Cd4HgTe5 (space group R3m) by PET-MAD-S 1.6 (machine-learned potential) -> bulk modulus 37 GPa
Sc3YIn2N6 (space group C2/m) by DFT (LDA) -> theoretical smallest direct gap 0.558 eV
InAlO3 (space group R3c), +1% biaxial strain in the (0001) plane by DFT-PBE (remark: doubtful) -> hole mass (harmonic mean over directions) 3.237 m_e
Sc4AlN5 (space group R-3m) by DFT-PBE (remark: doubtful: the gap is so narrow that the bands may be inverted) -> electron effective mass 0.27 m_e
CaSrSn2O6 (space group Amm2) by MACE-MPA-0+D3(BJ) (machine-learned potential) -> lowest optical phonon at the zone centre (negative if imaginary) -92.31 cm⁻¹
BaCo2ZrO6 (space group P4/mmm) by SevenNet-0 (machine-learned potential) (remark: without LO-TO splitting) -> highest zone-center phonon 640 cm-1
Tl2Al2SO3 (space group R-3m) by DFT-PBE -> hole mass (harmonic mean over directions) 0.944 m_e
zircon-type YPO4 by DFT-PBEsol -> volume 11.9 Å³/atom [measured: volume = 11.87 Å³/atom (diffraction)]